DFT results

Compound  Space group  System  lab value  Functional  Remark  Result
RbMo3S3  P63/m  -  -  GGA-PBEsol  -  total magnetic moment per atom 0.00 μ_B/atom
orthorhombic ordered Cd0.2Zn0.8Se0.8S0.2  No. 44  -  -  HSE06 hybrid DFT  -  theoretical direct gap Eg^dir 2.24 eV; volumetric mass density 5.08 g/cm³; decomposition energy (negative if stable) 13 meV/atom
triclinic Ni3Fe2(SeO3)6·2H2O  No. 2  -  -  r²SCAN+U+rVV10  -  volumetric mass density 4.35 g/cm³; decomposition energy (negative if stable) -9 meV/atom
rhombohedral C4Hf3Ta  No. 166  -  -  r2SCAN meta-GGA  -  incompressibility 269 GPa
Fe2P-type GePd2  -  -  -  r2SCAN meta-GGA  -  incompressibility 168 GPa
orthorhombic CoFe5(0 1 0) surface  No. 65  -  -  r2SCAN meta-GGA  -  work function φ 4.87 eV
alpha-PbO2-type O2Sn  -  Co interstitial (Co_i)  -  r²SCAN, against HSE06's band edges  -  energy separation between the deepest defect level and the nearest band edge 1.17 eV
orthorhombic HfN6Zr4  No. 63  -  -  r2SCAN meta-GGA  -  volumetric mass density 7.77 g/cm³; decomposition energy (negative if stable) 39 meV/atom; crystal binding energy relative to isolated atoms 7.10 eV atom⁻¹; Fermi-level density of states 0.24 per eV per atom
ScCuSi  P-62m  (11-20) surface  -  r2SCAN meta-GGA  -  surface energy 1.86 J m⁻²
tetragonal MgN2Sr2  No. 139  -  -  r2SCAN meta-GGA  -  incompressibility 66 GPa
monoclinic Nb2O12Y5  No. 12  -  -  r²SCAN+rVV10  -  max. atomic moment 0.18 Bohr magnetons; magnetic polarization J 0.00 T; ferromagnetic stabilization energy relative to the lowest competing magnetic order -19 meV per magnetic atom
hexagonal Ba5FO12V3  No. 176  -  -  r²SCAN+rVV10  -  volumetric mass density 4.77 g/cm³; decomposition energy (negative if stable) 11 meV/atom; crystal binding energy relative to isolated atoms 6.17 eV atom⁻¹
monoclinic O4PbZr(0 1 0) surface  No. 13  -  -  G0W0 from r²SCAN, with the vacuum from r²SCAN  -  ionisation energy of the most stable surface (G₀W₀) 8.13 eV; G0W0 electron affinity of the most stable surface 4.76 eV
tetragonal PtRu2(0 0 1) surface  No. 139  -  -  the study of adsorption in HSE06 (starting from r²SCAN's structures)  -  adsorption energy E_ads of CO calculated with the HSE06 hybrid functional -2.256 eV
Cu16Zn7FeSn8Se24S8  P1  -  -  r2SCAN meta-GGA  -  theoretical band gap 0.17 eV
orthorhombic B31N32Ru  No. 44  -  -  r²SCAN+rVV10  the magnetic order is undecided  max. atomic moment 0.46 Bohr magnetons; magnetic polarization J 0.02 T; ferromagnetic stabilization energy relative to the lowest competing magnetic order 0.0 meV per magnetic atom
β′-NbRu  -  -  -  r2SCAN meta-GGA  -  incompressibility 249 GPa
monoclinic Br8Hg2K2Ni  No. 12  -  -  HSE06 hybrid DFT  -  theoretical direct gap Eg^dir 2.96 eV; theoretical band-gap energy (incl. SOC) 2.85 eV
α-O3SiSr  -  Be interstitial (Be_i)  -  r2SCAN meta-GGA  -  change in cell volume induced by one extra beryllium atom 9.6 Å3; difference in total cell magnetic moment (with minus without one interstitial Be atom) 0.00 Bohr magnetons
tetragonal AgLaO4Ti  No. 129  -  -  HSE06 hybrid DFT  -  theoretical direct gap Eg^dir 3.32 eV
MgCu2Ga3  Immm  (001) surface  -  r2SCAN meta-GGA  -  work function φ 4.16 eV
beta-GaSe  No. 194  -  GaSe (P-6m2): bulk modulus = 35.5 GPa (synchrotron X-ray diffraction in a diamond anvil cell)  r²SCAN+rVV10  -  incompressibility 32 GPa
monoclinic As2Ga2Sr  No. 10  carriers: holes  -  HSE06 hybrid DFT  -  HSE06 hole effective mass along the lightest direction 0.18 mₑ; HSE06 hole effective mass along the heaviest direction 1.87 mₑ; assured valence-band density of states effective mass at the HSE06 level 0.52 mₑ; valence band complexity factor Nv*K* from HSE06 1.6; assured p-type complexity factor at the HSE06 level 1.6; smallest HSE06 direct gap between the top two valence bands near the band edge 0.40 eV
orthorhombic AlIn2Pd5  No. 55  -  -  r2SCAN meta-GGA  -  mean atomic volume 15.9 A^3/atom
α-Sr  -  -  density = 2.6 g/cm³ (α, 300 K)  vdW-DF3-opt2  -  volumetric mass density 2.81 g/cm³; decomposition energy (negative if stable) 0 meV/atom; Fermi-level density of states 1.03 per eV per atom
orthorhombic O3SnTl2(1 0 1) surface  No. 62  -  -  r2SCAN meta-GGA  -  semilocal EA 3.11 eV; semilocal ionization energy 4.65 eV
hexagonal KLiS  No. 194  -  -  r2SCAN meta-GGA  -  theoretical direct gap Eg^dir 3.36 eV
La5Mo2O12  C2/m  -  -  a learned potential, on slabs that it relaxed and DFT didn't  -  mean surface energy γ of the equilibrium morphology (slabs relaxed by ML force field, not by DFT) 1.06 J m⁻²; relative area of the predominant {hkl} family on the equilibrium crystal shape (ECS), from MLIP-optimized slabs without DFT reoptimization 54 %; flatness of the Wulff construction from slabs optimized with a machine-learned interatomic potential and not with DFT 1.179; elongation of the equilibrium crystal shape from slabs relaxed with a machine-learned potential rather than DFT 1.15; Wulff shape sphericity (MLIP-relaxed slabs, no DFT relaxation) 0.89
tetragonal Ba2HfO4  No. 139  -  -  G0W0 from r²SCAN, before the exciton  -  theoretical QP gap Eg (G₀W₀, no e–h interaction) 5.33 eV
ZrNi2Al5  I4/mmm  -  -  r2SCAN meta-GGA  -  formation enthalpy -0.62 eV atom⁻¹
tetragonal LaPr3  No. 139  -  -  r2SCAN meta-GGA  -  incompressibility 28 GPa
cubic Rh7Zn  No. 225  -  -  r2SCAN meta-GGA  -  volumetric mass density 11.94 g/cm³; decomposition energy (negative if stable) 15 meV/atom; crystal binding energy relative to isolated atoms 5.04 eV atom⁻¹; Fermi-level density of states 1.02 per eV per atom